Calculated properties

Crystal; Symmetry; Theory; Result; observed
HfSi2GeO8; Cmm2; MGGAC; electron effective mass m* 0.57 mₑ; -
monoclinic WAlO4; C2/m, No. 12; DFT (PBEsol); V/N 9.9 A^3/atom; volume = 9.78 Å³/atom (diffraction)